First-principles data

| Crystal | Space group | System | Functional | Volume [Å³/atom] | measured |
|---|---|---|---|---|---|
| tetragonal CK | I4₁/acd, No. 142 | - | PBEsol | 25.2 | volume 26.00 Å³/atom (diffraction) |
| orthorhombic GaMn₂Pt | Pmmm, No. 47 | uniaxial strain ∥ [010]: +1% | PBEsol | 13.6 | - |
| Hf5TiN6 | P4/mmm | +2% uniaxial strain along [100] | PET-OMAD-S (machine-learned potential) | 11.2 | - |
| W3MoS4Se4 | Pmm2 | - | PBE+D3(BJ) | 18.6 | - |
| orthorhombic Ba₂O₆PbTi | Amm2, No. 38 | biaxial ε_∥ = +2.4%, (100) plane | SevenNet-l3i5 (machine-learned potential) | 15.8 | - |
| Be4PdZn | F-43m | - | PBE | 9.9 | - |
| monoclinic MgO₂Zn | C2/m, No. 12 | - | LDA | 12.0 | - |
| GeSiO4 | C2221 | - | MACE-MPA-0 (machine-learned potential) | 15.7 | - |